Calculated properties

Ir2BaP2 in I4/mmm by r2SCAN+rVV10, for the best-conducting or the mean polarisation (remark: above a zero of ε1 at 0.97 eV that is too damped to count) -> lowest plasmon energy for the most conductive or the average polarisation 17.04 eV
Zn2K3GeAs3 in P3m1 by r2SCAN -> magnetization M 0.00 μB per atom
GaZnCsSe3 in Amm2 by r2SCAN -> formation enthalpy -1.03 eV/atom
NiSbSe in P213 by r2SCAN -> cell volume per atom 18.9 Å3/atom [expt.: volume 18.79 Å³/atom (diffraction)]
Bi2GeSe4 in R3m by r2SCAN+rVV10 -> formation enthalpy -0.34 eV/atom
BeY2LuB5 in Amm2, compare: mixture by LDA against the same mixture -> E(compound) − E(competing-phase mixture) in DFT-LDA 76 meV/atom
magnesium indium telluride in I-42m by r2SCAN+rVV10 with independent particles and r2SCAN+rVV10's gap -> independent-particle electronic dielectric constant 8.29, spread of the absorption onset energy E_onset between polarisations 0.27 eV
ScP3O8F2 in C2 by r2SCAN -> optical permittivity ε_opt 2.01, lowest optical phonon frequency ω_opt(Γ) 63 1/cm, maximum zone-center phonon frequency with LO-TO splitting 1341 1/cm